DFT results

* LiBiBr4, ultrathin sheet, ε_biax = +0.5% in plane: hybrid DFT (HSE06) calculated lowest direct band-gap energy E_dir 3.544 eV
* BaSr3V2O8 (Cm): PBE+U volume per atom 14.2 Å3/atom
* monoclinic Ba3RuMn2O9 (Cm, #8): PBE+U maximum site-projected spin moment 3.730 μ_B
* Si2GeSn (P3m1): DFT-PBE volume per atom 24.9 Å3/atom
* K2BiNbO6 (Pmm2): DFT-PBE (remark: doubtful: it includes the strain energy of another functional's geometry) E_f -1.72 eV atom⁻¹
* rhombohedral ordered Zn3Sb1.5As0.5 (R-3m, #166): DFT-PBEsol volume per atom 23.1 Å3/atom
* NaCl-type CeO: WC (remark: without LO-TO splitting) highest Γ-point phonon frequency 376 cm⁻¹
* orthorhombic Ni2GaBi (Pmn2_1, #31), +1.5% strain applied along the [001] axis: DFT-PBE volume per atom 16.4 Å3/atom
* HfTi2VO8 (Cm): DFT-PBEsol (remark: doubtful: the gap is so narrow that the bands may be inverted) hole effective mass (harmonic mean over directions) 4.469 m_e
* cubic CaZn3Mn4O12 (Im-3, #204): DFT (r2SCAN) maximum site-projected spin moment 2.880 μ_B
* layered perovskite Cs3Sb2Br9: DFT (r2SCAN) volume per atom 38.5 Å3/atom [measured: volume = 37.80 Å³/atom (diffraction)]
* monoclinic Ga2AlBN4 (Pm, #6): DFT-PBEsol electron effective mass 0.36 m_e
* trigonal CuGaSSe (P3m1, #156): DFT-PBE cell parameter a 3.937 angstrom, c-axis lattice parameter 6.412 angstrom, crystal density 4.712 g/cm3, mean distance to the closest neighbouring atom 2.355 angstrom, shortest bond length from Ga to its first coordination sphere 2.386 angstrom, distance from Ga to its farthest first-shell neighbor 2.472 angstrom
* tetragonal TiWRu2 (P4/mmm, #123): DFT-PBE density of states N(E) averaged over approximately EF ± 0.2 eV 0.723 states/eV per atom, avg. Fermi velocity vF 4.494 10⁵ m/s
* ferroelectric CsH2PO4: DFT (r2SCAN) (remark: without LO-TO splitting) highest Γ-point phonon frequency 2955 cm⁻¹ [measured: highest zone-centre phonon = 2680 cm⁻¹ (80 K, Raman)]
* monoclinic ordered Mg0.75Zn0.25O (P2_1/m, #11): DFT-PBE static k value 13.9
* orthorhombic Bi2TiAlO6 (Amm2, #38): DFT-PBE density of states N(E) averaged over approximately EF ± 0.2 eV 0.345 states/eV per atom, near-EF spin polarization 42.55 %, maximum site-projected spin moment 0.372 μ_B
* rhombohedral Bi2Te3 (R-3m, #166), +2% (0001) biaxial strain: PET-OMAD-S+D3(BJ) (machine-learned potential) strain energy per atom 2.842 meV atom⁻¹, avg. in-plane stress (+ = tension) 0.717 GPa
* monoclinic Sn3HfO8 (C2/m, #12): PBE0@PBE calculated bandgap 4.09 eV
* rhombohedral KNbS3 (R3m, #160): DFT (r2SCAN) electron effective mass 0.43 m_e
* monoclinic ordered Sc0.5In0.25Al0.25N (C2/m, #12), +2.4% strain applied along the [100] axis: PET-OMat-S (machine-learned potential) volume per atom 11.3 Å3/atom
* FePtNi2 (R-3m): EAM (force field) (remark: without LO-TO splitting) highest Γ-point phonon frequency 291 cm⁻¹
* orthorhombic ordered Hf0.5Ti0.5Si2 (Amm2, #38), +1.5% (001) biaxial strain: DFT-PBE cell parameter a 3.671 angstrom, b-axis length 3.667 angstrom, c-axis lattice parameter 13.96 angstrom, crystal density 5.984 g/cm3, mean distance to the closest neighbouring atom 2.567 angstrom, shortest bond length from Si to its first coordination sphere 2.429 angstrom
* cubic AuGa3 (Pm-3n, #223): DFT-PBE volume per atom 18.6 Å3/atom